{"compound": "Ti2ZrHfO8", "space_group": "#3", "method": "r²SCAN", "ΔHf [eV/atom]": -3.56}
{"compound": "GaAlN2", "space_group": "P3m1", "method": "GLLB-SC", "theoretical electronic band gap [eV]": 4.37}
{"compound": "Ti3TaSi2Ge2", "space_group": "Pmmm", "method": "TPSS", "remark": "doubtful: it includes the strain energy of another functional's geometry", "ΔHf [eV/atom]": -0.46}
{"compound": "Ti2Mo2CN3", "space_group": "#25", "method": "PET-MAD-S 1.6 (machine-learned potential)", "ΔHf [eV/atom]": -1.03}
{"compound": "PbSi2C3", "space_group": "P3m1", "method": "PET-OMat-S (machine-learned potential)", "volume [Å³ per atom]": 13.0}
{"compound": "Bi2Sb2Se3Te3", "space_group": "#8", "system": "shear strain of +2.25% between the [001] and [010] directions", "method": "HSE", "remark": "doubtful: the step to a band edge, which was taken from another method's bands, may not hold here", "theoretical electronic band gap [eV]": 0.00}
{"compound": "NbSeTe", "system": "sheet", "method": "GGA-PBE", "electronic density of states near the Fermi level (within about 0.2 eV) [states/eV per atom]": 0.879}
{"compound": "NbTaLi2Se6", "space_group": "#148", "method": "SevenNet-l3i5 (machine-learned potential)", "ΔHf [eV/atom]": -0.78}
{"compound": "NbInC2", "space_group": "#156", "system": "P3m1-ordered, unlike-pair fraction 12%", "method": "GGA-PBE", "electronic density of states near the Fermi level (within about 0.4 eV) [states/eV per atom]": 0.435}
{"compound": "BiV2LaO6", "space_group": "#155", "method": "CHGNet 0.3.0 (machine-learned potential)", "lowest ω_opt(Γ) (< 0 if imaginary) [cm^-1]": -51.56}
{"compound": "orthorhombic tridymite (SiO2)", "space_group": "#20", "method": "GLLB-SC", "theoretical electronic band gap [eV]": 10.07, "lab value": "SiO2 (phase not stated): band gap 9.0 eV (indirect)"}
{"compound": "CuAu-ordered GaAlAs2", "space_group": "P-4m2", "method": "revPBE", "remark": "doubtful: it includes the strain energy of another functional's geometry", "total-energy difference E − E(ordered R3m) [meV/atom]": 0.805}
{"compound": "GaCuO2", "space_group": "#156", "method": "LDA", "max. atomic spin moment ms [μ_B]": 0.036}
{"compound": "GeSc2Se4", "space_group": "#119", "method": "GGA-PBE", "remark": "without LO-TO splitting", "highest-frequency Γ mode without LO–TO splitting [cm^-1]": 247}
{"compound": "TaV2N3", "space_group": "I4/mmm", "method": "r²SCAN", "electronic density of states near the Fermi level (within about 0.2 eV) [states/eV per atom]": 0.710}
{"compound": "KBr", "space_group": "#221", "method": "GGA-PBEsol", "remark": "without LO-TO splitting", "highest-frequency Γ mode without LO–TO splitting [cm^-1]": 90, "lab value": "KBr (Fm-3m): highest zone-centre phonon 115 cm⁻¹ (film, far-infrared transmission)"}